Calculations on HfMoGe2 [R-3m, rhombohedral] with r²SCAN yield an atomic volume of 18.1 Å³ per atom.

With GGA-PBEsol, we obtain for Ba2Sb [I4/mmm] an atomic volume of 41.0 Å³ per atom.

Calculations on TiIn3N4 [Pm, monoclinic] with r²SCAN-L yield an atomic volume of 15.2 Å³ per atom.

With SOGGA, we obtain for CsKPdGe2 [P-6m2, hexagonal] (biaxial ε∥ = -1%, (10-10) plane) an atomic volume of 40.2 Å³ per atom.

Experimentally, unstrained C (Fd-3m) has a volume of 5.67 Å³/atom (313 K, diffraction). Calculations on C [R-3m, rhombohedral] (uniaxial [0001] strain of +3.6%) with rVV10 yield an atomic volume of 9.4 Å³ per atom.

With PET-OMat-S (machine-learned potential), we obtain for InAl3PAs3 [Pmm2] an atomic volume of 24.2 Å³ per atom.

With HISS, we obtain for NiAu5Pd2 [C222, orthorhombic] an atomic volume of 16.0 Å³ per atom.

Calculations on ordered MgTe0.5Se0.5 [Pmc21, orthorhombic] with r²SCAN yield an atomic volume of 29.8 Å³ per atom.